DFT results

AgCu6Ge (P-6m2)
functional: r2SCAN+rVV10
mean density of states in a window of roughly ±0.2 eV centred on E_F: 0.284 states/eV per atom

Ta4GaAlC2 (P-6m2, no. 187)
functional: DFT (PBEsol)
mean density of states in a window of roughly ±0.2 eV centred on E_F: 0.351 states/eV per atom
Voigt–Reuss–Hill shear modulus: 129.0 GPa
Hill-averaged Young's modulus: 320.6 GPa
elastic stiffness constant C11: 358.4 GPa
elastic stiffness constant C12: 116.9 GPa
elastic stiffness constant C13: 143.9 GPa

FeB-type hafnium monosilicide
functional: SCAN+rVV10
average volume per atom: 16.6 Å^3/atom
experimental value: volume 16.97 Å³/atom (diffraction)

Sc4HfTiIn6 (I4/mmm, no. 139), biaxial ε_∥ = +0.75%, (001) plane
functional: DFT (PBEsol)
remark: doubtful: two programs disagree under PBEsol
mean density of states in a window of roughly ±0.4 eV centred on E_F: 0.777 states/eV per atom

Ti4TaIr3 (I4/mmm)
functional: LAK
remark: doubtful: it includes the strain energy of another functional's geometry
E_form: -0.79 eV atom⁻¹

wurtzite beryllium oxide
functional: DFT (PBEsol)
average volume per atom: 6.9 Å^3/atom
experimental value: volume 6.90 Å³/atom (diffraction)

Ca3SnSe4 (P4/mmm, no. 123), biaxial ε_∥ = -0.8%, (001) plane
functional: r2SCAN meta-GGA
calculated E_g: 0.50 eV

molybdenum diboride (P63/mmc, no. 194)
functional: PET-OMat-S (machine-learned potential)
E_form: -0.44 eV atom⁻¹
experimental value: MoB2 (phase not stated): formation enthalpy -23 kcal/mol (298 K)

L12 PtCu3, +3% strain along [110], no Poisson relaxation
functional: HSE06 hybrid DFT
remark: without LO-TO splitting
highest-frequency Γ mode without LO–TO splitting: 213 cm-1

SnSiO4 (I-4)
functional: PBEsol+D3(BJ)
average volume per atom: 16.8 Å^3/atom

NiPdIn2 (P4/mmm)
functional: SCAN
mean density of states in a window of roughly ±0.4 eV centred on E_F: 0.411 states/eV per atom

NaLiS (P42/mmc, no. 131)
functional: DFT-LDA
remark: doubtful
hole conductivity effective mass (directional harmonic mean): 0.849 m0

NaCaP (F-43m)
functional: mBEEF
calculated direct gap E_g,dir: 2.639 eV

CsKNa2Te2 (P-3m1)
functional: DFT (PBEsol)
E_form: -0.98 eV atom⁻¹

CoNi3 (I4/mmm, no. 139)
functional: HSE06 hybrid DFT
remark: doubtful: the cell isn't fully relaxed; without LO-TO splitting
highest-frequency Γ mode without LO–TO splitting: 403 cm-1

Nb4Pt (Fmmm, no. 69)
functional: DFT (PBEsol)
mean density of states in a window of roughly ±0.2 eV centred on E_F: 1.018 states/eV per atom
Voigt–Reuss–Hill shear modulus: 58.80 GPa
Hill-averaged Young's modulus: 160.9 GPa
Poisson's ratio (Hill): 0.368
longitudinal acoustic velocity (polycrystalline average): 5.033 km s⁻¹
polycrystalline shear wave velocity: 2.301 km s⁻¹

Ag2Cu3 (C2/m, no. 12)
functional: DFT (PBEsol)
mean density of states in a window of roughly ±0.2 eV centred on E_F: 0.287 states/eV per atom
Voigt–Reuss–Hill shear modulus: 33.07 GPa
Hill-averaged Young's modulus: 92.13 GPa
unscreened plasma energy averaged over polarisation directions: 8.809 eV
ρ_0λ averaged over transport directions: 7.554 10⁻¹⁶ Ω m²
Poisson's ratio (Hill): 0.393

Ba2CuZnO4 (P4/mmm, no. 123)
functional: SevenNet-l3i5 (machine-learned potential)
average volume per atom: 18.1 Å^3/atom

Y4Se3S (Pm-3m)
functional: DFT (PBEsol)
average volume per atom: 22.4 Å^3/atom

Sc2LaAl9 (R-3m, no. 166)
functional: DFT-LDA
average volume per atom: 18.2 Å^3/atom

Cs6B2SO5 (Pm, no. 6)
functional: r2SCAN+D3(BJ)
average electron effective mass: 0.76 m0

SnSi7 (Amm2)
functional: r2SCAN meta-GGA
remark: without LO-TO splitting
highest-frequency Γ mode without LO–TO splitting: 495 cm-1

SnPbSi2O8 (Cmmm, no. 65)
functional: SCAN
average electron effective mass: 0.24 m0

Al3GaPSb3 (Amm2)
functional: MACE-MPA-0 (machine-learned potential)
Voigt–Reuss–Hill shear modulus: 27.25 GPa
Hill-averaged Young's modulus: 70.25 GPa
highest Γ-point phonon frequency of the simulation cell: 375.2 cm-1
Poisson's ratio (Hill): 0.289
Vickers hardness H_V from an empirical formula: 4.115 GPa
longitudinal acoustic velocity (polycrystalline average): 4.710 km s⁻¹

Li2Pb2PSb (R3m)
functional: DFT-LDA
mean density of states in a window of roughly ±0.2 eV centred on E_F: 0.264 states/eV per atom

gallium(III) oxide (Ia-3, no. 206)
functional: r2SCAN meta-GGA
a: 9.264 angstrom
mass density: 6.264 g/cm^3
mean NN distance: 1.938 angstrom
minimum distance from O to its nearest neighbors: 1.932 angstrom
distance from oxygen to the furthest atom in its first coordination sphere: 2.046 angstrom
experimental value: Ga2O3 (Ia-3): a = 9.255 Å (film, X-ray diffraction); Ga2O3 (α, R-3c): density 6.44 g/cm³ (X-ray density)

ZrTiBSe (P-6m2, no. 187)
functional: HISS
calculated E_g: 0.00 eV

BeAg2TiS4 (I-42m), -3% uniaxial strain along [100]
functional: r2SCAN+rVV10
calculated direct gap E_g,dir: 1.330 eV

W2GaC (R3m, no. 160)
functional: rMS-RPBEl
average volume per atom: 13.1 Å^3/atom

V3W5 (Im-3m, no. 229)
functional: WC
calculated E_g: 0.00 eV

In4Al3GaO12 (P-1, no. 2)
functional: HSE06 hybrid DFT
lowest optical phonon frequency at Γ (imaginary shown as negative): 91.95 cm-1

Cs2KRbCa4Sb4 (I4mm, no. 107), under uniaxial strain of -1% in the [100] direction
functional: vdW-DF-cx
average volume per atom: 40.7 Å^3/atom